PBEsol run on ZnS [No. 156], under uniaxial strain of -1.2% in the [0001] direction finished: hole mass (harmonic mean over directions) = 0.365 m_e, energy relative to the unstrained cell = 1.212 meV/atom, uniaxial stress, positive in tension = -1.499 GPa [observed: unstrained ZnS (phase not stated): hole mass = 0.58 m_e (300 K, zincblende and wurtzite not distinguished)]
PET-OMat-S (machine-learned potential) run on FeIr3Ni2 [P3m1] finished: elastic constant C44 = 89.54 GPa, Poisson's ratio (Hill average) = 0.307, longitudinal speed of sound in a polycrystal = 5.161 km/s, transverse speed of sound in a polycrystal = 2.725 km/s, elastic Debye temperature = 387.1 K
PBE run on Zn3SSe2 [No. 119] (remark: without LO-TO splitting) finished: highest zone-center phonon frequency = 294 cm⁻¹
LDA run on GdFeO3-type LaVO3, (001) biaxial strain, ε = +1% finished: net magnetic moment = 0.40 μB per atom
PBE run on SnSi4Ge5 [No. 119] finished: lattice constant a = 4.041 Å, lattice constant c = 28.62 Å, density = 4.222 g/cm³, mean distance to the nearest neighbour = 2.458 Å, shortest distance from Ge to its first shell of neighbours = 2.435 Å, longest distance from Ge to its first shell of neighbours = 2.616 Å
PBEsol run on Sc4AlGaN6 [No. 12], (001) biaxial strain, ε = +2.4% finished: hole mass (harmonic mean over directions) = 0.435 m_e, energy relative to the unstrained cell = 18.04 meV/atom, mean in-plane stress, positive in tension = 11.06 GPa
MACE-MPA-0 (machine-learned potential) run on SnSiC2 [P-4m2], +1.6% biaxial strain in the (001) plane finished: energy relative to the unstrained cell = 4.557 meV/atom, mean in-plane stress, positive in tension = 3.387 GPa
rigid-ion Morse (force field) run on TiSnO4 [No. 216] finished: volume = 26.0 Å³ per atom
PET-OMAD-S (machine-learned potential) run on Ag2Cu3Al5 [C2/m], +2.25% shear strain between [001] and [010] finished: energy relative to the unstrained cell = 1.256 meV/atom, shear stress = 1.189 GPa
PET-OMat-S+D3(BJ) (machine-learned potential) run on Zn2SeTe [No. 6] (remark: without LO-TO splitting) finished: highest zone-center phonon frequency = 218 cm⁻¹
PBEsol run on ScAlN2 [No. 166] finished: shear modulus (Hill average) = 160.1 GPa, Young's modulus (Hill average) = 390.9 GPa, elastic constant C11 = 474.6 GPa, elastic constant C12 = 127.6 GPa, elastic constant C13 = 95.21 GPa
PW91 run on AgAl [No. 166] finished: density of states within about 0.2 eV of the Fermi level = 0.347 states/eV per atom, mean Fermi velocity = 9.288 10⁵ m/s
HSE06 run on Al2SeS [P-6m2] finished: calculated smallest direct gap = 3.150 eV
SCAN run on zincblende AlP (remark: without LO-TO splitting) finished: highest zone-center phonon frequency = 440 cm⁻¹ [observed: zone-centre TO phonon = 54.5 meV (zincblende)]
RPBE run on C15 HfZn2 finished: volume = 16.9 Å³ per atom [observed: volume = 16.34 Å³/atom (diffraction)]
PBE run on AgPb4O4Cl, two-dimensional crystal, +0.5% in-plane biaxial strain finished: electron affinity = 2.78 eV